Computed values

When HfTi2SiO8 [Pm] is calculated with r2SCAN meta-GGA, the electron effective mass is 1.23 electron masses.
When Hf2CoNi3Si4 [C222] (biaxially strained by -2.25% in the (100) plane) is calculated with DFT (PBE), the longest distance from Ni to its first shell of neighbours is 2.249 Å and the strain normal to the (100) plane is 2.244 %.
When HfSnO4 [Cmmm] (+1.5% shear strain between [010] and [001]) is calculated with DFT (PBE), the lowest optical phonon at the zone centre (negative if imaginary) is 115.8 cm⁻¹.
We ran DFT (PBEsol) on ordered In0.5Ga0.5N [R3m] (biaxially strained by +2.25% in the (0001) plane) and found that its lattice constant a is 3.426 Å, its lattice constant c is 16.35 Å, its density is 6.373 g/cm³, its mean distance to the nearest neighbour is 2.008 Å, its shortest distance from N to its first shell of neighbours is 1.924 Å and its longest distance from N to its first shell of neighbours is 2.173 Å.
We ran r2SCAN+D3(BJ) on a two-dimensional crystal of ordered GaSe0.5S0.5 and found that its formation energy is -0.70 eV per atom.
We ran RPBE on cubic SrSnO3 [Pm-3m] and found that its volume is 14.2 Å³ per atom. When SrSnO3 (Pnma) is measured, the volume is 13.07 Å³/atom (diffraction).
When RbKSn2O3 [R-3m] (biaxially strained by -0.5% in the (0001) plane) is calculated with DFT (PBEsol), the volume is 21.8 Å³ per atom.
We ran TPSS on Cs2ZrBr3I3 [R3m] and found that its calculated smallest direct gap is 2.251 eV.
We ran SevenNet-l3i5 (machine-learned potential) on La6ZnAlC2 [P4/mmm] and found that its lowest optical phonon at the zone centre (negative if imaginary) is -54.65 cm⁻¹.
We ran GW (G0W0@PBE) on AlN [Fm-3m] and found that its calculated smallest direct gap is 7.164 eV. In experiments on AlN (F-43m), the smallest direct gap is 5.93 eV (film, spectroscopic ellipsometry).
When Ca2Ni3Ge2 [Pmma] is calculated with DFT (PBE), the lattice constant a is 9.024 Å, the lattice constant b is 4.006 Å and the lattice constant c is 7.017 Å. Experiment gives it a = 9.097, b = 4.014, c = 7.019 Å (X-ray diffraction, on the paper's own axes).
We ran PBE+D3(BJ) on 3R-MoS2 (biaxially strained by -1.5% in the (0001) plane) and found that its strain normal to the (0001) plane is 0.805 %.
We ran PET-OMAD-S (machine-learned potential) on ordered LiIn0.75Ga0.25Se2 [R3m] and found that its volume is 24.9 Å³ per atom.
We ran GFN1-xTB (tight binding) on CSi9 [I-4] (remark: without LO-TO splitting) and found that its highest zone-center phonon is 522 cm⁻¹.
When ScInSi2O7 [C2] is calculated with DFT (PBEsol), the calculated smallest direct gap is 3.648 eV.
When ReFe3Ge8 [C222] is calculated with DFT (PBEsol), the magnetic moment is 0.31 μB per atom.